DFT results

Task: estimate the DFT (PBEsol) result for fcc palladium (at 4 GPa).
Answer: ρ(300 K) 7.6 μΩ cm
As measured, Pd (Fm-3m) at ambient pressure has a resistivity of 10.8 μΩ cm (293 K).

Q: What does PET-OMAD-S (machine-learned potential) give for CaCu5-type LaCu5 [P6/mmm]?
A: The volume per atom is 15.3 Å³/atom.

Q: What does r2SCAN meta-GGA give for CNNaO [No. 160] (-1.5% biaxial strain in the (0001) plane)?
A: The volume per atom is 13.5 Å³/atom.
Experimentally, unstrained CNNaO (R3m) has a volume of 13.93 Å³/atom (diffraction).

Task: estimate the PET-OMAD-S (machine-learned potential) result for PbSnSe2 [R-3m].
Answer: elastic modulus C44 41.95 GPa, Voigt-Reuss-Hill Poisson ratio ν_VRH 0.293, longitudinal wave velocity of the polycrystalline aggregate 3.220 km s⁻¹, v_t (polycrystal) 1.741 km s⁻¹ and Debye temperature from elastic constants 191.9 K

Task: estimate the DFT (PBEsol) result for rock salt indium monoselenide [No. 225].
Answer: ρ(300 K) 38.1 μΩ cm

Task: estimate the MACE-MPA-0 (machine-learned potential) result for AgNiSn2 [No. 164].
Answer: enthalpy of formation -0.11 eV/atom

Task: estimate the PET-MAD-S 1.6 (machine-learned potential) result for CHfPTi [No. 156].
Answer: lowest Γ-point phonon frequency excluding acoustic modes (imaginary reported as negative) 179.7 1/cm

Task: estimate the DFT (PBEsol) result for 3R-copper gallium oxide (at 20 GPa).
Answer: theoretical minimum direct band gap 2.164 eV
In experiments on CuGaO2 (Pna21) at ambient pressure, the band gap is 1.47 eV (powder, diffuse reflectance absorption edge).

Q: What does PET-OMAD-S (machine-learned potential) give for alpha-zirconium monosilicide?
A: The Hill-averaged shear modulus G_H is 90.11 GPa, the isotropic Young's modulus in the Voigt–Reuss–Hill (VRH) scheme is 220.6 GPa, the Voigt-Reuss-Hill Poisson ratio ν_VRH is 0.224, the longitudinal wave velocity of the polycrystalline aggregate is 6.649 km s⁻¹, the v_t (polycrystal) is 3.966 km s⁻¹ and the Debye temperature from elastic constants is 505.4 K.

Task: estimate the DFT (PBEsol) result for Ge2RuW [No. 225].
Answer: mass density 12.50 g/cm^3, average distance from each atom to its closest neighbor 2.647 Å, a-axis lattice constant 6.114 Å and ⟨d_NN⟩ (Ge site, 8-fold coordination) 2.647 Å

Task: estimate the HSE06@PBE result for As2CaMg2 [No. 164].
Answer: theoretical band gap E_g 1.93 eV

Task: estimate the HSE06 hybrid DFT result for cadmium metaphosphate (CdP2O6) [No. 162] (on the lattice of CdAs2O6).
Answer: theoretical band gap E_g 4.23 eV

Q: What does DFT (PBEsol) give for TiRu2 [I4/mcm] (on the lattice of TiSb2)?
A: The density of states N(E) averaged over approximately E_F ± 0.4 eV is 1.667 states/eV per atom.

Task: estimate the DFT (PBEsol) result for NaN3 [R-3m] (-0.8% biaxial strain in the (0001) plane).
Answer: theoretical band gap E_g 3.96 eV

Q: What does DFT (PBEsol) give for Al3Cu [No. 139]?
A: The phonon-limited in-plane resistivity ρ_ab at room temperature is 4.576 μΩ cm, the c-axis ρ_e-ph at room temperature is 5.306 μΩ cm, the electron-phonon mass enhancement parameter λ is 0.434 and the conduction-electron mean free path at room temperature is 13.33 nm.

Task: estimate the PET-OMat-S (machine-learned potential) result for AgCu2Sb [No. 187].
Answer: enthalpy of formation 0.17 eV/atom